DFT results

Na2LiGaF6 [R3] / DFT-r2SCAN / static k value 13.5
TcAuZn2 [P4/mmm] / DFT-r2SCAN (remark: the magnetic order is undecided) / magnetic moment 0.00 μB per atom
SrCaCu2O4 [P4/mmm] / vdW-DF-cx / theoretical band-gap energy 0.00 eV
lanarkite-type dilead molybdate / DFT-HSE06 / theoretical band-gap energy 3.78 eV; vs expt.: band gap 4.25 eV (single crystal, optical absorption edge)
NaLi3TiSe4 [P-43m] / r2SCAN+rVV10 / magnetic moment 0.00 μB per atom
sodium iodide (NaI) [R-3m] / r2SCAN+rVV10 / cell volume per atom 32.7 Å3/atom; vs expt.: NaI (Fm-3m): volume 33.90 Å³/atom (diffraction)
Ruddlesden-Popper strontium orthotitanate / DFT-r2SCAN (remark: without LO-TO splitting) / highest-frequency Γ mode without LO–TO splitting 564 1/cm; vs expt.: highest zone-centre phonon 578 cm⁻¹ (powder, Raman)
Li3Pb [Fm-3m] / DFT-r2SCAN / cell volume per atom 18.5 Å3/atom; vs expt.: volume 18.69 Å³/atom (diffraction)
Cd2Si2SbAs3 [C2] / DFT-HSE06 / magnetic moment 0.00 μB per atom
Au4Hg2Tl [R-3m] / DFT-PBEsol / αK_T (PBEsol, 300 K) 5.78 MPa/K
ZnSe2S [Ama2] / DFT-r2SCAN / static k value 9.5
niobium tribromide (NbBr3) [P63/mcm] / r2SCAN+rVV10 / cell volume per atom 29.1 Å3/atom
zinc hydroxyfluoride (Zn(OH)F) [R3m] / r2SCAN+rVV10 / cell volume per atom 10.0 Å3/atom; vs expt.: Zn(OH)F (Pnma): volume 9.38 Å³/atom (diffraction)
Ac2MgSi3O10 [P-1] / r2SCAN, of the electrons alone, at long wavelengths / RI 1.827 / birefringence δ 0.052
HBO2 [Cc] / r2SCAN+rVV10 / magnetic moment 0.00 μB per atom
monoclinic LiMnO2 [C2/m] / r2SCAN+U / maximum on-site magnetic moment 3.30 μ_B / saturation magnetisation μ_0M_s 0.00 T / energy change from FM to the most stable non-FM ordering -58 meV per magnetic atom; vs expt.: LiMnO2 (Pmmn): ordered moment 3.69 μB (for Mn, 11 K, neutron powder diffraction)